formula & space group & case & theory & remark & E_vac − E_VBM [eV] & experiment \\
\hline
Na₂LiCoH₆ & Fm3̄m, #225 & (110) slab, 9.9 Å thick & GGA-PBEsol & - & 4.29 & - \\
GaAl2N3 & Cc & (010) surface, 14.1 Å film & r²SCAN+rVV10+SOC & - & 5.98 & - \\
Hf₂SnS₄Se₂ & Cm, #8 & free-standing 2D crystal, 1-layer-thick film & WC & doubtful & 6.14 & - \\
Be₃ZnCd₂Se₃Te₃ & P31m, #157 & (101̄0) slab, 6.1 Å thick & sX-LDA & - & 6.22 & - \\
MgSnPAs & Cc & (010) surface, 12.7 Å film & HSE & - & 5.80 & - \\
FrVTe₂ & C2/c, #15 & (001) slab, 11.3 Å thick & HSE & doubtful & 4.90 & - \\
Cd₂Hg₃Te₅ & Imm2, #44 & (100) slab, 4.6 Å thick & HSE & - & 5.60 & - \\
K₂HgSeTe & P2₁/m, #11 & (010) slab, 9.1 Å thick & HSE & - & 5.16 & - \\
MgCd3S3Se & P3m1 & (11-20) surface, 10.4 Å film & HSE & - & 6.47 & - \\
La₂Pt₂SbP & P3m1, #156 & (112̄0) slab, 8.8 Å thick & r²SCAN & - & 3.86 & - \\
Pb₂Cd₂S₃Te & Cm, #8 & (010) slab, 10.2 Å thick & r²SCAN & - & 5.05 & - \\
ScSe₂ & P1̄, #2 & free-standing 2D crystal, layer count 2 & HISS+SOC & - & 6.98 & - \\
CsRbZn₂P₂ & P3̄m1, #164 & (112̄0) slab, 10.2 Å thick & r²SCAN & - & 3.44 & - \\
KMgSbCl₆ & P312, #149 & (112̄0) slab, 10.0 Å thick & r²SCAN+D3(BJ) & - & 7.22 & - \\
gamma-CsPbI₃ & Pnma, #62 & (001) slab, 8.8 Å thick & LDA & - & 5.90 & CsPbI3 (orthorhombic perovskite, Pnma): ionisation energy 6.25 eV (film, UPS with fitted band onset) \\
InTeS & P2₁/c, #14 & (001) slab, 13.2 Å thick & GGA-PBEsol & - & 5.30 & - \\
KAuCdS₂ & P2/c, #13 & (010) slab, 16.0 Å thick & HSE & - & 5.47 & - \\
Zn₃S₂Te & P6₃mc, #186 & (101̄0) slab, 6.8 Å thick & optPBE-vdW & - & 4.82 & - \\
AsSe2 & C2 & sheet, 2 layers & HSE06+D3 & doubtful & 5.68 & - \\
CdSeO₄ & Pmn2₁, #31 & (100) slab, 13.1 Å thick & LDA & - & 8.16 & - \\
SnHgS₂ & P3̄m1, #164 & (112̄0) slab, 5.4 Å thick & r²SCAN & - & 5.64 & - \\
BeHgZn₂S₄ & R3m, #160 & (112̄0) slab, 9.4 Å thick & vdW-DF2 & - & 6.14 & - \\
YZnPS & - & Se_S in a sheet, on 1 of 8 sublattice sites & HSE & doubtful & 6.75 & - \\
Sc2SiSe & R-3m & (11-20) surface, 3.8 Å film & LDA & - & 4.52 & - \\
SrZnO₂ & R3̄m, #166 & (112̄0) slab, 3.8 Å thick & EV93 & - & 4.83 & - \\
Pb5CdS6 & C2/m & (010) surface, 12.3 Å film & HSE & - & 4.90 & - \\
Pb3SnSe4 & I4/mmm & (100) surface, 12.1 Å film & GGA-PBEsol & - & 4.20 & - \\
SrYAuSe₃ & P2₁/m, #11 & (010) slab, 10.2 Å thick & r²SCAN+D3(BJ) & - & 5.44 & - \\
InSbSe₃ & Cmc2₁, #36 & free-standing 2D crystal, layer count 2 & HISS & - & 5.61 & - \\
Ag2HfCl6 & - & sheet & r²SCAN & - & 7.12 & - \\
PbCl₂ & - & (001)-oriented film, thickness ≈ 9 Å, F substituted for the outermost Cl & LDA & - & 6.41 & - \\
HgZn₂SSe₂ & Cm, #8 & (010) slab, 4.0 Å thick & r²SCAN & - & 5.97 & - \\